crystal	space group	system	experimental value	theory	remark	result
RhNi3	P63/mmc	(0001) surface, 8.2 Å film	-	PBEsol+DMFT	-	largest lasting magnetic moment of any d shell in the paramagnetic regime 0.470 μB; largest equal-time local magnetic moment of any d shell 1.238 μB; mass enhancement m*/m 2.163
SnGe3STe3	Pm	-	-	SG4	-	GH 29.11 GPa; VRH Young's modulus 71.80 GPa; VRH Poisson's ratio 0.233; polycrystalline P-wave velocity 3.704 km/s; isotropic aggregate VS 2.185 km/s; Debye temperature from elastic constants 244.7 K
CsVCl6	F-43m	(110) surface, 7.1 Å film	-	BEEF-vdW	doubtful: it includes the strain energy of another functional's geometry	specific surface energy 0.10 J m⁻²
Sc3GaN4	P-43m	-	-	DFT-LDA	-	enthalpy of mixing ΔH_mix from the F-43m end members ScN and GaN 68.82 meV/atom
trigonal ordered In0.5Ga0.5Se0.25Te0.75	P3m1, No. 156	neutral selenium-site vacancy, 32 atoms/cell	-	r2SCAN50	doubtful	calculated width of the largest electronic gap close to EF 2.296 eV; calculated HOMO-LUMO gap 2.296 eV
AgZn2BO4	I-42m	(100) surface, 7.1 Å film	-	DFT-LDA	-	ionisation energy 6.78 eV
rock-salt scandium(III) nitride	Fm-3m, No. 225	germanium at the scandium position, 1/27 substitution	-	GGA-PBEsol	-	ΔE_sub 5.12 eV
rhombohedral Au4In2LaSc	R-3m, No. 166	palladium at the gold position (14-fold site), 1/16 substitution	-	GGA-PBEsol	-	ΔE_sub -0.25 eV
orthorhombic AlN6Sc5	Cmmm, No. 65	-	-	r²SCAN	-	formation energy per atom -2.01 eV/atom
Zr2TiMo3N6	P312	-	-	HSE	-	near-Fermi-level density of states (DOS, window half-width ≈ 0.4 eV) 0.258 states/eV per atom
MoWVSnS8	Cm	-	-	DFT-LDA	-	net magnetic moment μ 0.06 μB/atom
tetragonal AtBaH	P4/nmm, No. 129	neutral hydrogen-site vacancy, 24 atoms/cell	-	GGA-PBEsol	-	total magnetization of the cell 1 μB; largest single-site spin moment (m_max) 0.038 μB
wolframite-type magnesium molybdate	-	-	MgMoO4 (C2/m): band gap = 4.97 eV (single crystal, optical absorption edge)	GGA-PBEsol	-	calculated minimum direct band gap 2.623 eV
Au4Al	I4/m	neutral H interstitial, 25-atom cell, Au-rich	-	HSE	doubtful: it includes the strain energy of another functional's geometry	defect formation enthalpy ΔHf 0.98 eV
orthorhombic Au8Cu7Mo	Fmmm, No. 69	small pair separation	-	EAM (force field)	-	E(pair) − E(isolated defects) -0.096 eV
Ti3TaMo8	Immm	Fe substituting for Mo (next to 4 Mo, 1 Ta and 3 Ti), 1 in 24	-	r²SCAN	-	near-Fermi-level density of states (DOS, window half-width ≈ 0.4 eV) 0.676 states/eV per atom
cubic Cu4RhTa	F-43m, No. 216	-	-	GGA-PBEsol	-	incompressibility 221 GPa
tetragonal CLaRu2Zn2	P4/mmm, No. 123	neutral ruthenium-site vacancy, 24 atoms/cell	-	r²SCAN	-	largest atomic shift in the host crystal 0.229 Å
monoclinic HfS6Se2Sn3	C2/m, No. 12	neutral sulfur-on-selenium antisite defect, 24 atoms/cell	-	r²SCAN	-	average outward breathing displacement of the defect's nearest neighbours -0.021 Å; largest atomic shift in the host crystal 0.150 Å
Hf6NS	P-31c	neutral Kr interstitial, 32-atom cell	-	r2SCAN+D3(BJ)+SOC	-	near-Fermi-level density of states (DOS, window half-width ≈ 0.4 eV) 0.460 states/eV per atom
rhombohedral CoFe4Ga2	R-3m, No. 166	(0001)-oriented surface, 5.8 Å thick film	-	r²SCAN	-	calculated bandgap energy 0.00 eV
monoclinic CaFeOSe	P21, No. 4	neutral selenium-site vacancy, 32 atoms/cell	-	r²SCAN	-	total magnetization of the cell 0.000 μB; largest single-site spin moment (m_max) 3.200 μB
hexagonal Ge3Hf5N	P63/mcm, No. 193	neutral germanium-site vacancy, 36 atoms/cell	-	GGA-PBEsol	-	near-Fermi-level density of states (DOS, window half-width ≈ 0.4 eV) 0.461 states/eV per atom
orthorhombic O4PdPtRb2	Amm2, No. 38	(010)-oriented surface, 4.9 Å thick film	-	HSE	doubtful: it includes the strain energy of another functional's geometry	specific surface energy 0.14 J m⁻²